First-principles data

Formula	Symmetry	Case	Theory	Remark	Result	measured
AlCdMg₁₄	P-6m2	-	SCAN	-	calculated band gap 0.0 eV	-
ordered Ga₀.₇₅Al₀.₂₅P	Amm2	P = 1.5 GPa	HSE06@PBE	-	calculated band gap 2.2 eV	-
ordered AlP₀.₅Sb₀.₅	R3m	-2.4% (11-20) biaxial strain	PET-OMAD-S (machine-learned potential)	-	lowest optical phonon at the zone centre (negative if imaginary) 60.91 cm⁻¹	-
monoclinic CdH₂O₂	-	-	PBE+D3(BJ)	-	density 4.814 g/cm³; mean distance to the nearest neighbour 1.242 Å; lattice constant a 6.614 Å; lattice constant b 10.18 Å; lattice constant c 3.463 Å; β of the conventional cell 119.9 °	density = 4.81 g/cm³ (γ, monoclinic Im, powder, directly measured density, not X-ray), b = 10.223 Å (X-ray diffraction, on the paper's own axes)
Co₁₀CuNi	P3m1	+1.6% (0001) biaxial strain	MACE-MPA-0 (machine-learned potential)	-	volume 11 Å³/atom	-
Ga₆N₈SiZn	Pm	P = 9 GPa	PBEsol	-	lattice constant a 5.426 Å; lattice constant b 3.094 Å; lattice constant c 10.14 Å; density 6.085 g/cm³; mean distance to the nearest neighbour 1.860 Å; shortest distance from N to its first shell of neighbours 1.704 Å	-
GaSSeTl	-	two-dimensional (2D) nanosheet	PBEsol	doubtful	ionization energy 5.6 eV	-
KLaO₆Ti₂	Amm2	-	PBE	-	mean electron mass 0.99 m_e	-
Ag₃Pd	P-6m2	-	WC	-	volume 16 Å³/atom	-
CoCuNi₆	P4/mmm	uniaxially strained by -0.8% along [001]	EAM (force field)	-	volume 11 Å³/atom	-
Be4I5Br3	P1	-	PET-MAD-S 1.6+D3(BJ) (machine-learned potential)	-	volume 32 Å³/atom	-
Ni5Cd4Ga	P4/m	on the lattice of Ni5Zn4Ga	LDA	-	density of states within about 0.2 eV of the Fermi level 0.503 states/eV per atom	-